First-principles data

crystal	space group	case	method	remark	highest-frequency Γ mode without LO–TO splitting [cm⁻¹]	experiment
MgCd₂Hg₂Te₅	R3m	(0001) plane strained biaxially by +2%, remaining dimensions unchanged	r2SCAN	without LO-TO splitting	246	-
C15 NbCo₂	Fd3̄m	uniaxial strain ∥ [111]: +1%	PBEsol	without LO-TO splitting	364	-
Ba₂CaSbBr₂Cl	P4/mmm	-	PBEsol	without LO-TO splitting	157	-
cubic scandium nitride	-	+4.5% strain along the [111] axis, no transverse cell relaxation	LDA	without LO-TO splitting	281	ScN (Fm-3m): highest zone-centre phonon 340.7 cm⁻¹ (film, spectroscopic ellipsometry)
Mg₅ZnS₂Te₄	P3m1	-1.2% (0001) biaxial strain	PBEsol	without LO-TO splitting	370	-
Ga₂Al₂P₃Sb	R3m	under +2.25% shear between [0001] and [11̄00]	PBEsol	without LO-TO splitting	434	-
A15 Cr₃Pt	-	under an applied pressure of 3 GPa	HSE06	doubtful: the run may have ended in a false, metastable or unconverged electronic or spin state; without LO-TO splitting	251	-
In₂AlN₃	P3m1	-	PBEsol	without LO-TO splitting	734	-
Ta₂Sn₂S₇Se	P3m1	-	r²SCAN+rVV10	without LO-TO splitting	386	-
Mo₃Ir	Pm3̄n	-	MACE-MPA-0 (machine-learned potential)	without LO-TO splitting	155	-
Pb₄CdSTe₄	R3̄m	+0.8% (0001) biaxial strain	PBEsol	without LO-TO splitting	183	-
La₂CrNiO₆	R3̄	-	PET-OMat-S (machine-learned potential)	without LO-TO splitting	674	-
hcp Ir	P63/mmc	+3.6% biaxial strain in the (11-20) plane, other dimensions held	r2SCAN	without LO-TO splitting	147	-
TaTi₂Si₃C₆	P3m1	-	PET-MAD-S 1.6 (machine-learned potential)	without LO-TO splitting	833	-
HfVGe₄	C2/m	-	PBEsol	without LO-TO splitting	237	-
PbSO	P2₁2₁2	-	LDA	without LO-TO splitting	505	-
KYO2	P63/mmc	-	LDA	without LO-TO splitting	520	-
Ga₂AlAs₃	P3m1	+2.4% (0001) biaxial strain	HSE06	without LO-TO splitting	376	-
Cs₂TlVSe₄	I4̄2m	under an applied pressure of 1 GPa	PBEsol	without LO-TO splitting	385	-
InHgBi₂P₂	Pm	-	HSE06	without LO-TO splitting	237	-
PdS₂F	C222₁	-	PBEsol	without LO-TO splitting	575	-
Y₂GaGe	Amm2	-	PET-MAD-S 1.6 (machine-learned potential)	without LO-TO splitting	191	-
TiNiGe	Pnma	uniaxial strain ∥ [010]: +1%	PBEsol	without LO-TO splitting	315	-
FePdCu2	P4mm	-	MACE-MPA-0 (machine-learned potential)	without LO-TO splitting	228	-